## Ba3AlP3 in Cmce, at 600 K
r²SCAN+rVV10 results
lattice thermal conductivity along the a axis: 0.81 W/(m K)
phonon thermal conductivity along b: 0.83 W/(m K)
κph ∥ c: 0.89 W/(m K)

## orthorhombic Ho2SiO4S in #57, at a temperature of 600 K
r²SCAN results
phonon thermal conductivity: 2.0 W/(m K)
isotopically pure lattice thermal conductivity: 2.0 W/(m K)
lattice thermal conductivity at a grain size of 100 nm: 1.7 W/(m K)
phonon thermal diffusivity: 0.71 mm²/s
constant-volume volumetric heat capacity ρc_v: 2.75 MJ/(m³ K)
specific-heat-weighted anharmonic phonon linewidth in percent of frequency: 4.0

## rhombohedral Rb2Cd(SeO3)2 in #166, at a temperature of 300 K
r²SCAN results
lattice thermal conductivity along the a axis: 1.6 W/(m K)
phonon thermal conductivity along b: 1.6 W/(m K)
κph ∥ c: 0.97 W/(m K)

## tetragonal AgInTe2 in #115, at a temperature of 300 K
r²SCAN+rVV10 results
lattice thermal conductivity along the a axis: 1.9 W/(m K)
phonon thermal conductivity along b: 1.9 W/(m K)
κph ∥ c: 1.4 W/(m K)
expt.: AgInTe2 (I-42d): thermal conductivity 1.57 W/(m K) (polycrystal, 295 K, less the electrons' part, laser flash); AgInTe2 (chalcopyrite, I-42d): thermal conductivity 1.5 W/(m K)

## tetragonal Cu2BeSnTe4 in #82, at a temperature of 300 K
r²SCAN+rVV10 results
lattice thermal conductivity along the a axis: 9.8 W/(m K)
phonon thermal conductivity along b: 9.8 W/(m K)
κph ∥ c: 8.3 W/(m K)

## tetragonal ordered Mg0.4Zn0.6Se0.2S0.8 in #119, at a temperature of 300 K
r²SCAN results
phonon thermal conductivity: 13 W/(m K)
isotopically pure lattice thermal conductivity: 14 W/(m K)
lattice thermal conductivity at a grain size of 100 nm: 6.5 W/(m K)
phonon thermal diffusivity: 7.6 mm²/s
constant-volume volumetric heat capacity ρc_v: 1.74 MJ/(m³ K)
specific-heat-weighted anharmonic phonon linewidth in percent of frequency: 1.3

## orthorhombic VOCl in #59, at a temperature of 300 K
r²SCAN+U+rVV10 results
phonon thermal conductivity: 15 W/(m K)
isotopically pure lattice thermal conductivity: 15 W/(m K)
lattice thermal conductivity at a grain size of 100 nm: 8.8 W/(m K)
phonon thermal diffusivity: 7.2 mm²/s
constant-volume volumetric heat capacity ρc_v: 2.06 MJ/(m³ K)
specific-heat-weighted anharmonic phonon linewidth in percent of frequency: 1.4

## cubic CsC10 in #204, at a temperature of 600 K
r²SCAN results
phonon thermal conductivity: 0.96 W/(m K)
isotopically pure lattice thermal conductivity: 0.99 W/(m K)
lattice thermal conductivity at a grain size of 100 nm: 0.89 W/(m K)
phonon thermal diffusivity: 0.41 mm²/s
constant-volume volumetric heat capacity ρc_v: 2.33 MJ/(m³ K)
specific-heat-weighted anharmonic phonon linewidth in percent of frequency: 1.2

## rhombohedral ordered ZnSe0.5S0.5 in #160, at a temperature of 300 K
r²SCAN results
lattice thermal conductivity along the a axis: 18 W/(m K)
phonon thermal conductivity along b: 18 W/(m K)
κph ∥ c: 17 W/(m K)

## orthorhombic ZnSnAsP in #24, at a temperature of 300 K
r²SCAN results
lattice thermal conductivity along the a axis: 24 W/(m K)
phonon thermal conductivity along b: 25 W/(m K)
κph ∥ c: 23 W/(m K)
expt.: ZnSnAsP (alloy, I-42d): thermal conductivity 2.3 W/(m K) (300 K, flash thermal diffusivity)

## tetragonal Na5Pr4Ge4O16F in #82, at a temperature of 300 K
r²SCAN results
lattice thermal conductivity along the a axis: 1.1 W/(m K)
phonon thermal conductivity along b: 1.1 W/(m K)
κph ∥ c: 1.5 W/(m K)

## Li5NCl2 in R-3m, at 300 K
r²SCAN results
phonon thermal conductivity: 2.4 W/(m K)
isotopically pure lattice thermal conductivity: 2.4 W/(m K)
lattice thermal conductivity at a grain size of 100 nm: 2.1 W/(m K)
phonon thermal diffusivity: 0.96 mm²/s
constant-volume volumetric heat capacity ρc_v: 2.50 MJ/(m³ K)
specific-heat-weighted anharmonic phonon linewidth in percent of frequency: 7.7

## orthorhombic Sr2CaS3 in #71, at a temperature of 600 K
r²SCAN+rVV10 results
lattice thermal conductivity along the a axis: 4.6 W/(m K)
phonon thermal conductivity along b: 4.5 W/(m K)
κph ∥ c: 3.7 W/(m K)

## β-TeO3, at a temperature of 300 K
r²SCAN results
phonon thermal conductivity: 60 W/(m K)
isotopically pure lattice thermal conductivity: 62 W/(m K)
lattice thermal conductivity at a grain size of 100 nm: 28 W/(m K)
phonon thermal diffusivity: 23 mm²/s
constant-volume volumetric heat capacity ρc_v: 2.56 MJ/(m³ K)
specific-heat-weighted anharmonic phonon linewidth in percent of frequency: 0.66

## tetragonal AlCrSbO6 in #102, at a temperature of 300 K
r²SCAN+U results
phonon thermal conductivity: 18 W/(m K)
isotopically pure lattice thermal conductivity: 18 W/(m K)
lattice thermal conductivity at a grain size of 100 nm: 11 W/(m K)
phonon thermal diffusivity: 6.4 mm²/s
constant-volume volumetric heat capacity ρc_v: 2.88 MJ/(m³ K)
specific-heat-weighted anharmonic phonon linewidth in percent of frequency: 0.94

## tetragonal NaTbO2 in #141, at a temperature of 600 K
r²SCAN results
lattice thermal conductivity along the a axis: 3.3 W/(m K)
phonon thermal conductivity along b: 3.3 W/(m K)
κph ∥ c: 3.0 W/(m K)

## monoclinic BaHfGe2O7 in #5, at a temperature of 600 K
r²SCAN results
lattice thermal conductivity along the a axis: 2.4 W/(m K)
phonon thermal conductivity along b: 1.5 W/(m K)
κph ∥ c: 2.6 W/(m K)

## BaTi4(PO4)6 in R-3, at 600 K
r²SCAN results
phonon thermal conductivity: 1.4 W/(m K)
isotopically pure lattice thermal conductivity: 1.4 W/(m K)
lattice thermal conductivity at a grain size of 100 nm: 1.4 W/(m K)
phonon thermal diffusivity: 0.52 mm²/s
constant-volume volumetric heat capacity ρc_v: 2.70 MJ/(m³ K)
specific-heat-weighted anharmonic phonon linewidth in percent of frequency: 5.8

## spinel ZnCr2Se4, at a temperature of 600 K
r²SCAN results
phonon thermal conductivity: 6.1 W/(m K)
isotopically pure lattice thermal conductivity: 6.1 W/(m K)
lattice thermal conductivity at a grain size of 100 nm: 3.6 W/(m K)
phonon thermal diffusivity: 3.1 mm²/s
constant-volume volumetric heat capacity ρc_v: 1.95 MJ/(m³ K)
specific-heat-weighted anharmonic phonon linewidth in percent of frequency: 1.6

## Cs5GeAs3 in Pnma, at 300 K
r²SCAN+rVV10 results
lattice thermal conductivity along the a axis: 0.29 W/(m K)
phonon thermal conductivity along b: 0.36 W/(m K)
κph ∥ c: 0.26 W/(m K)

## famatinite Cu3SbS4 in I-42m, at 300 K
r²SCAN results
lattice thermal conductivity along the a axis: 7.1 W/(m K)
phonon thermal conductivity along b: 7.1 W/(m K)
κph ∥ c: 6.1 W/(m K)
expt.: thermal conductivity 3.4 W/(m K) (polycrystal, 98% dense, 300 K, laser flash), thermal conductivity 3.96 W/(m K) (polycrystal, 300 K)

## monoclinic TbMoO4F in #14, at a temperature of 300 K
r²SCAN results
phonon thermal conductivity: 2.5 W/(m K)
isotopically pure lattice thermal conductivity: 2.5 W/(m K)
lattice thermal conductivity at a grain size of 100 nm: 1.9 W/(m K)
phonon thermal diffusivity: 1.1 mm²/s
constant-volume volumetric heat capacity ρc_v: 2.26 MJ/(m³ K)
specific-heat-weighted anharmonic phonon linewidth in percent of frequency: 2.9

## tetragonal Cu2MgSnTe4 in #111, at a temperature of 300 K
r²SCAN+rVV10 results
remark: metallic, and in good metals electrons carry most of the heat; the lattice part leaves out scattering by electrons, so may be too high
lattice thermal conductivity along the a axis: 7.5 W/(m K)
phonon thermal conductivity along b: 7.5 W/(m K)
κph ∥ c: 6.0 W/(m K)

## orthorhombic CeScS3 in #62, at a temperature of 300 K
r²SCAN results
lattice thermal conductivity along the a axis: 2.6 W/(m K)
phonon thermal conductivity along b: 2.2 W/(m K)
κph ∥ c: 2.0 W/(m K)